formula  space group  case  theory  remark  result  experiment
NaLiFeF5  P-1  -  PBE+U  -  net magnetization 0.00 μB per atom  -
LuGaO3  R3c  -  DFT-PBE  -  average volume per atom 11.8 Å³/atom  -
triclinic Na₄CuPdF₈  #2  under biaxial strain of +1.2% in the (001) plane  DFT-HSE06  -  calculated bandgap 3.53 eV  -
LiNbO3  P4mm  +2.25% shear strain between [001] and [110]  GW (G₀W₀@PBE)  -  calculated bandgap 3.38 eV  unstrained LiNbO3 (trigonal, R3c): band gap 4.0 eV
rhombohedral CaTi₄O₈  #166  -  MACE-MPA-0 (machine-learned potential)  -  average volume per atom 13.3 Å³/atom  -
trigonal ordered MnS₀.₅Se₀.₅  #156  -  PET-OMat-S (machine-learned potential)  not the ground state  G_Hill 18.02 GPa; Hill-averaged Young's modulus 48.43 GPa; elastic constant C11 74.85 GPa; elastic constant C12 35.98 GPa; elastic constant C13 40.18 GPa; elastic constant C33 83.75 GPa  -
Cu2InGaO4  C2/m  at 5 GPa  MACE-MPA-0 (machine-learned potential)  -  lowest q = 0 optical phonon frequency ν_opt (minus sign if imaginary) 84.16 cm^-1  -
B1 CaTe  -  -  GW (G₀W₀@PBE)  -  calculated bandgap 3.07 eV  optical gap 4.1 eV
CaSrZr2O6  P4/mmm  at 15 GPa  PET-OMAD-S (machine-learned potential)  -  average volume per atom 12.8 Å³/atom  -
orthorhombic FePtB  #69  -  PW91  -  electronic density of states near the Fermi level (within about 0.2 eV) 0.620 states/eV per atom; degree of spin polarisation around EF -34.80 %; largest atomic spin magnetic moment 2.408 μ_B  -
InGaS2  P63mc  +1.5% biaxial strain in the (0001) plane  DFT (LDA)  -  calculated bandgap 0.47 eV  -
hexagonal IrRh₂Co₉  #189  +2.25% biaxial strain parallel to (0001), zero out-of-plane strain  DFT (LDA)  doubtful: the average over energy may be far from the value at the Fermi level itself, and can even change the other way  electronic density of states near the Fermi level (within about 0.4 eV) 1.288 states/eV per atom  -